[MACE-MPA-0 (machine-learned potential)] ordered Hf0.5Ti0.5O2 (Pmma, #51), (100)-oriented surface, 5.8 Å film: specific surface energy = 0.7 J/m2
[HSE03] beta-tin(IV) nitride (P6_3/m, #176): calculated E_g^dir = 0.952 eV; vs measured: Sn3N4 (γ, spinel, Fd-3m): band gap 1.55 eV
[PBEsol+U] cesium trichlorochromate(II) (C2/m, #12), (100)-oriented surface, 12.4 Å film (remark: not the ground state): total magnetic moment per atom = 0.8 Bohr magnetons per atom
[PBEsol] B1 hafnium mononitride: mean atomic volume = 11 Å^3/atom; vs measured: volume 11.53 Å³/atom (diffraction)
[PET-OMAD-S+D3(BJ) (machine-learned potential)] ZrNCl (R-3m), sheet, 2 layers: cleavage energy = 0.5 J/m2
[PBE+D3(BJ)] ordered W0.5Mo0.5STe (P3m1, #156), point defect P_Te (next to 3 W), 1 in 8: a-axis lattice constant = 3.304 Å, cell length c = 12.61 Å, average distance from the dopant site to its 3 nearest neighbors = 2.439 Å, ΔV/V (per-atom volumes) = -1.824 %
[LDA] 3R-molybdenum(IV) selenide, 2D slab, 3 layers (remark: doubtful): VBM depth below vacuum = 5.1 eV
[PBE] rock-salt ScN (Fm-3m), (110) surface, 12.8 Å film: specific surface energy = 2.6 J/m2
[PBE] Ga4Ni3 (C2/m, #12), (001)-oriented surface, 9.3 Å film: DOS within ~0.2 eV of E_F = 0.544 states/eV per atom
[PBE] NbGe2 (P6222): mean atomic volume = 16 Å^3/atom
[PBEsol] Pb2SSe (R-3m), neutral S interstitial, 28-atom cell: largest displacement of a host atom = 1.006 Å
[r2SCAN] C3Ta2V (Immm, #71), (001)-oriented surface, 18.5 Å film: work function φ = 4.0 eV
[PBE] ordered MoSe0.5S0.5Te, 2D slab: calculated energy band gap = 1.2 eV
[r2SCAN] AsCaSbZn2 (P3m1, #156), (11-20)-oriented surface, 4.3 Å film: conduction band minimum below the vacuum level = 3.0 eV
[PBE] ordered Al0.25In0.75P0.5As0.5 (Pm, #6): In2PAs–Al2PAs mixing energy (R3m endmembers as reference) = 25.04 meV/atom
[vdW-DF-C09] LiCu2P2 (I4/mmm), neutral Cu-on-P antisite, 25-atom cell: DOS within ~0.4 eV of E_F = 0.261 states/eV per atom
[PBE] Ga2AlSb3 (P3m1), (11-20) surface, 8.8 Å film: calculated energy band gap = 0.7 eV
[HSE06@PBE] Ge2SSe (P21/m), sheet, 3 layers: calculated energy band gap = 1.6 eV; vs measured: bulk Ge2SSe (alloy, Pnma): band gap 1.38 eV (polarised absorption and photoreflectance)
[PBE] ordered Na0.625Li0.375F (I4/mmm, #139): CBM effective mass = 0.63 m_e
[HSE06@PBE] SiCO4 (C2221), (110) surface, 13.3 Å film: calculated energy band gap = 5.2 eV
[PBEsol] GaInO3 (R32, #155), point defect Zn_In, 1 in 8: net spin magnetisation per cell = 0.999 Bohr magnetons, largest on-site spin moment = 0.087 Bohr magnetons
[PBEsol] InGaP2 (P3m1), (11-20) surface, 4.0 Å film: specific surface energy = 0.5 J/m2
[PBEsol] InN5Sc3Y (Cm, #8): D_calc = 5.601 g/cc, average nearest-neighbour interatomic distance = 2.228 Å, a-axis lattice constant = 10.69 Å, b-axis lattice constant = 3.254 Å, cell length c = 7.963 Å, β (conventional cell) = 119.0 °
[r2SCAN] InN3ScY (C2/m, #12): mean atomic volume = 13 Å^3/atom